Within rev-vdW-DF2, Sb substituting for Se (site 2 of 5) in Pt3TeSe5 (P3m1) (1 in 20) is found to have a density of states within about 0.4 eV of the Fermi level of 0.304 states/eV per atom.

Within GGA-PBEsol, α-NiS (P63/mmc) is found to have a density of states within about 0.2 eV of the Fermi level of 0.612 states/eV per atom and a mean Fermi velocity of 3.641 10⁵ m/s.

Neutral v_{Li} in Li (Im-3m) (54 atoms per supercell) was studied in TPSS, where its density of states within about 0.4 eV of the Fermi level equals 0.485 states/eV per atom.

Within rVV10, a sheet of Bi2Sb2SeTe5 (Pm) (layer number N = 1) (remark: doubtful: it includes the strain energy of another functional's geometry) is found to have a formation energy of -0.09 eV per atom.

A (100) slab of MgAg3 (I4/mmm) (film thickness 8.1 Å) was studied in EAM (force field), where its surface energy equals 0.80 J/m².

Within GGA-PBE, Ge2TeS (P4/mmm) is found to have a volume of 24.0 Å³ per atom.

half-Heusler LiMgAs was studied in GGA-PBEsol, where its highest zone-centre vibration of the computed cell equals 406.8 cm⁻¹.

A (001) slab of orthorhombic PtSi (film thickness 9.0 Å) was studied in GGA-PBE, where its mean distance to the nearest neighbour equals 2.422 Å, its distance between the film's outermost nuclei equals 8.046 Å and its shortest distance between two atoms equals 2.392 Å.

Within GGA-PBE, a neutral Al vacancy in GaAlN2 (P3m1) (36-atom cell) is found to have a largest spin moment on one atom of 0.657 μB.

The (010) surface of ScAl3N4 (Cm) (6.4 Å film) was studied in GGA-PBEsol, where its surface energy equals 1.88 J/m².

WMo3Te5Se3 (Pm) was studied in LAK (remark: doubtful), where its electron effective mass equals 0.58 electron masses.

The (11-20) surface of AlWCN (P3m1) (9.4 Å film) was studied in GGA-PBE, where its mean distance to the nearest neighbour equals 1.932 Å, its distance between the film's outermost nuclei equals 8.095 Å and its shortest distance between two atoms equals 1.837 Å.

Measurements on bulk C (Fd-3m) find a smallest direct gap of 7.3 eV (ultraviolet reflectance with Kramers-Kronig analysis). Within HSE06@PBE, the (111) surface of C (Fd-3m) (16.5 Å film, hydrogen-capped) is found to have a calculated smallest direct gap of 3.251 eV.

A (111) slab of vacancy-ordered double perovskite Rb2PdCl6 (film thickness 17.1 Å) was studied in r²SCAN, where its mean distance to the nearest neighbour equals 2.585 Å, its distance between the film's outermost nuclei equals 14.20 Å and its shortest distance between two atoms equals 2.328 Å.

Bi substituting for S (site 1 of 6) in WMo3S6Se2 (Pm) (8.33% Bi) was studied in PBE+D3(BJ) (remark: doubtful: the moment doesn't fit the electron count, so bands are partly filled on this k-mesh), where its net spin moment of the cell equals 0.755 μB and its largest spin moment on one atom equals 0.109 μB.

Within GGA-PBE, SiGe (R3m) is found to have a lattice constant a of 3.969 Å and a lattice constant c of 38.88 Å.

Within GGA-PBE, a (11-20) slab of InGaAlAs3 (P3m1) (film thickness 6.2 Å) is found to have an electron affinity of 4.65 eV.

Within GGA-PBE, TiIrO4 (Cmmm) is found to have a density of states within about 0.4 eV of the Fermi level of 0.369 states/eV per atom.

A (010) slab of Mg3NiC4 (Immm) (film thickness 4.3 Å) was studied in r²SCAN, where its electron affinity equals 3.27 eV.

Within GGA-PBEsol, the (11-20) surface of CoCu (P-6m2) (4.9 Å film) is found to have a surface energy of 2.31 J/m².

Within PBE+D3(BJ), a sheet of TiSnSSe3 (Cm) (thickness of 2 layers) (remark: doubtful) is found to have a work function of 5.68 eV.

Experimentally, undoped B6P (R-3m) has a band gap of 3.3 eV (300 K, indirect). Within GGA-PBEsol, Si_{P} in B6P (R-3m) (1 in every 4 substituted) is found to have a calculated widest gap near the Fermi level of 2.344 eV and a calculated gap between filled and empty levels of 0.000 eV.

A (001) slab of CuP2 (P21/c) (film thickness 7.0 Å) was studied in MACE-MPA-0 (machine-learned potential), where its surface energy equals 0.87 J/m².

A (111) slab of Co (Fm-3m) (film thickness 6.1 Å) was studied in GGA-PBE, where its density of states within about 0.2 eV of the Fermi level equals 1.291 states/eV per atom, its spin polarisation near the Fermi level equals -78.08 % and its largest spin moment on one atom equals 1.765 μB.